Computed values

We ran r2SCAN+D3(BJ) on ZnTe (R-3m) and found that its mean atomic volume is 27.8 Å^3/atom. As measured, ZnTe (F-43m) has a volume of 28.22 Å³/atom (diffraction). When Ti3TaZn2 (P-3m1) (on the lattice of Ti3TaSn2) is calculated with PBEsol, the ρ0 × λ (∥ c) is 11.09 10⁻¹⁶ Ω m². When rhombohedral Cd₄S₃Te (R3m) is calculated with HSE06, the mean atomic volume is 27.7 Å^3/atom. We ran LDA on tetragonal aluminum antimonide (P4₂/mnm) and found that its mean atomic volume is 30.3 Å^3/atom. Experimentally, AlSb (F-43m) has a volume of 28.86 Å³/atom (diffraction). We ran HISS on Fe6SnSi (P4/mmm) and found that its net magnetization is 2.13 μB per atom. We ran rVV10 on triclinic SnSc₂Se₅ (P1̄) and found that its mean atomic volume is 26.7 Å^3/atom. When hexagonal PtSrAs (P6̄m2) is calculated with MACE-MPA-0 (machine-learned potential), the mean atomic volume is 23.8 Å^3/atom. We ran DD-RSH-CAM on orthorhombic Bi₄Se₃O₄ (Amm2) (-2.4% biaxial strain parallel to (010)) and found that its calculated energy gap is 1.17 eV. When h-boron nitride (shear strain of +4.5% between the [112̄0] and [11̄00] directions) is calculated with MS-B86bl, the calculated energy gap is 4.45 eV. In the lab, unstrained BN (hexagonal, P63/mmc) shows a band gap of 5.8 eV (direct). We ran r2SCAN on K2ThCu2S4 (C2/m) (at 3 GPa) (remark: without LO-TO splitting) and found that its maximum zone-center phonon frequency (no LO-TO splitting) is 325 cm^-1. When hexagonal InZnTi₄O₂ (P6̄m2) is calculated with optB88-vdW, the formation energy is -1.48 eV per atom. When rhombohedral Te₂As₂S (R3̄m) (external pressure of 1 GPa) is calculated with evGW0@r2SCAN, the calculated energy gap is 0.76 eV.